compound & symmetry & system & method & remark & result & lab value \\
\hline
Ba1 S3 Sn1 & Pnma, No. 62 & - & HSE06 & - & energy at which optical absorption first reaches 10 per micrometre 2.906 eV; reflectance at 589 nm 24.47 %; n(589 nm) 2.956; k (589 nm) 0.064; n(193 nm) 2.735; k (193 nm) 2.489 & - \\
Au1 Cu2 Hf3 Zn3 & P31m, No. 157 & neutral antisite hafnium on the copper sublattice, 27-site supercell & r2SCAN & - & near-Fermi-level density of states (DOS, window half-width ≈ 0.4 eV) 0.609 states/eV per atom & - \\
O4 Sn1 Zr1(100) slab & I$\bar{4}$m2, No. 119 & d$_{slab}$ = 9.9 Å & r2SCAN & - & ionization potential 6.75 eV & - \\
Te1 Zn1 & P6$_4$22, No. 181 & - & HSE06 & - & computed band gap 1.28 eV & Te1 Zn1 (F-43m): band gap = 2.26 eV \\
Ca1 Ir1 O3 & P6$_3$22, No. 182 & substitutional rhodium on the iridium site, 1/6 substitution & r2SCAN & - & cell parameter a 5.490 Å; unit-cell parameter c 5.163 Å; average distance from the impurity site to the 6 nearest atoms 2.037 Å; relative change in mean atomic volume -0.205 % & - \\
Ti4SnN2O & P-6m2 & (11-20) surface, 7.6 Å film & LDA & - & near-Fermi-level density of states (DOS, window half-width ≈ 0.2 eV) 0.644 states/eV per atom & - \\
N1 Ta1 V2(010) slab & C2/m, No. 12 & d$_{slab}$ = 6.5 Å & TM & doubtful: it includes the strain energy of another functional's geometry & surface energy per unit area 2.73 J/m² & - \\
Al1 Cu1 Rh2(110) slab & Fm$\bar{3}$m, No. 225 & d$_{slab}$ = 4.2 Å & HSE06 & doubtful & near-Fermi-level density of states (DOS, window half-width ≈ 0.2 eV) 0.459 states/eV per atom & - \\
Cu1 Ru2 Ti3 & P4/mmm, No. 123 & substitutional gold on the copper site, 1/4 substitution & HSE06 & - & ΔE$_{sub}$ -0.69 eV & - \\
Co6 Ge3 Mn1 V2 & Immm, No. 71 & - & SevenNet-0 (machine-learned potential) & - & Γ-point frequency of the computational cell's topmost phonon branch 260.2 cm^-1 & - \\
CoCuSn6 & R-3 & (10-10) surface, 5.3 Å film & HSE06 & doubtful: it includes the strain energy of another functional's geometry & surface energy per unit area 0.47 J/m² & - \\
Ir2 Ni1 Zr1 & P4/mmm, No. 123 & substitutional silver on the nickel site, 1/8 substitution & BLYP & doubtful: it includes the strain energy of another functional's geometry & ΔE$_{sub}$ 1.14 eV & - \\